rock-salt CaO (space group Fm-3m), at 8 GPa by GGA-PBEsol → mh* (harmonic average over directions) 0.804 m_e, Hill shear modulus 91.56 GPa, E_Hill 228.2 GPa, elastic tensor component C11 306.1 GPa, elastic tensor component C12 71.73 GPa [lab value: CaO (Fm-3m) at ambient pressure: shear modulus 81 GPa, Young's modulus 200 GPa (ceramic); CaO (NaCl type, Fm-3m) at ambient pressure: C12 59 GPa (single crystal, 298 K); CaO (lime, Fm-3m) at ambient pressure: C11 224 GPa (single crystal, 298 K)]